First-principles data

Calculations on NbSe<sub>8</sub>W<sub>3</sub> (Imm2, no. 44) (4 GPa) with PBE+D3(BJ) yield a longest Se–neighbour distance in the first coordination sphere of 2.560 Å and a (V − V<sub>0</sub>)/V<sub>0</sub> of -5.969 %.
With r2SCAN, we obtain for AlB<sub>3</sub>N<sub>3</sub>P (Cm, no. 8) (remark: doubtful: it includes the strain energy of another functional's geometry) an E<sub>f</sub> of -0.66 eV per atom.
With PBE, we obtain for BeCdSi<sub>2</sub>P<sub>4</sub> (I-4) (P = 16 GPa) (remark: doubtful) an average high-frequency dielectric constant of 10.79 and a polarization-averaged long-wavelength refractive index of 3.285.
Calculations on GaAlAs2 (P3m1) with PBEsol+D3(BJ) yield a computed minimum direct band gap of 1.068 eV.
With r2SCAN, we obtain for ordered TaAs<sub>0.5</sub>P<sub>0.5</sub> (P-6m2, no. 187) (ordered P-6m2 structure with 25% unlike-atom pairs) a mean density of states in a window of roughly ±0.4 eV centred on E<sub>F</sub> of 0.166 states/eV per atom.
With MACE-MPA-0 (machine-learned potential), we obtain for HfN<sub>2</sub>Nb (P-6m2, no. 187) a bulk modulus K of 183 GPa.
With MACE-MPA-0 (machine-learned potential), we obtain for LaFeO<sub>3</sub> (lanthanum ferrite) (R-3c, no. 167) (3 GPa) a V/N of 12.3 Å³/atom. Experimentally, LaFeO3 (Pnma) at ambient pressure has a volume of 12.11 Å³/atom (diffraction).
Calculations on TaTiSi4 (F222) with r2SCAN yield a mean density of states in a window of roughly ±0.2 eV centred on E<sub>F</sub> of 0.246 states/eV per atom.
Calculations on wurtzite GaN (P63mc) (+1% uniaxial strain along [11-20]) with PBEsol yield a computed minimum direct band gap of 1.821 eV. Measurements on unstrained GaN (hexagonal, P63mc) find a band gap of 3.45 eV.
With PBE, we obtain for ordered In<sub>0.5</sub>Ga<sub>0.5</sub>Se<sub>0.5</sub>Te<sub>0.5</sub> (Fmmm, no. 69) (+2.4% uniaxial strain parallel to [100]) a longest Ga–neighbour distance in the first coordination sphere of 2.690 Å and a strain averaged over the two transverse directions of -0.647 %.
Calculations on InAs (indium arsenide) (+0.75% uniaxial strain parallel to [111]) with PBEsol yield a strain energy per atom of 0.387 meV atom⁻¹ and a uniaxial stress (tension positive) of 0.627 GPa.
Calculations on O<sub>3</sub>TiV (Pm-3m, no. 221) (4 GPa) with PBEsol yield a net magnetization of 0.60 μ_B/atom.
With revPBE+D3(BJ), we obtain for ordered Sn<sub>0.25</sub>Ge<sub>0.25</sub>Si<sub>0.5</sub>O<sub>2</sub> (Pmmm, no. 47) a direction-averaged hole mass m<sub>h</sub> (harmonic mean) of 1.480 m_e.
Calculations on RuCo2NiSi8 (P2/m) (+1% biaxial strain in the (001) plane, other dimensions held) with PBE (remark: doubtful: the average over energy may be far from the value at the Fermi level itself, and can even change the other way) yield a mean density of states in a window of roughly ±0.4 eV centred on E<sub>F</sub> of 0.354 states/eV per atom.
With LDA, we obtain for cinnabar-type mercuric oxide ((0001) in-plane biaxial strain of -0.75%) (remark: without LO-TO splitting) an ω<sub>max</sub>(Γ) of 564 1/cm.
Calculations on ordered W<sub>0.25</sub>Mo<sub>0.75</sub>N (P-6m2, no. 187) ((0001) in-plane biaxial strain of +1.5%) with MACE-MPA-0 (machine-learned potential) yield a V/N of 10.2 Å³/atom.